formula; space group; case; measured; theory; V/N [Å^3/atom]
dihafnium sulfide; #194; -; -; DFT (PBEsol); 19
TiCoSi; Pnma; -; -; DFT (PBE); 13
MoWS4; P-6m2; -; -; PBE+D3(BJ); 17
Gd-Ni-Bi compound Gd5NiBi3; #193; -; -; PBE+U; 28
mercury bismuth oxide (HgBiO2); #99; -; -; PET-MAD-S 1.6 (machine-learned potential); 19
tantalum nitride (Ta5N6); #193; +1.6% uniaxial deformation along [11-20]; unstrained Ta5N6 (P63/mcm): volume = 10.92 Å³/atom (diffraction); DFT (PBE); 11
hafnium vanadium zirconium sulfide (HfVZr2S8); #12; -; -; MACE-MPA-0 (machine-learned potential); 22
titanium ruthenium oxide (TiRuO3); #9; -; -; SevenNet-l3i5 (machine-learned potential); 10
rocksalt tin monotelluride; #225; -; volume = 31.11 Å³/atom (diffraction); SevenNet-l3i5 (machine-learned potential); 33
anti-ThCr2Si2-type BiEr2O2; #139; at 12 GPa; -; DFT (PBEsol); 17
platinum nickel germanide (PtNiGe2); #11; (001)-plane biaxial strain: +1%; -; DFT (PBE); 15
titanium tantalum silicide (TiTaSi4); #38; +0.5% uniaxial deformation along [010]; -; DFT (PBEsol); 14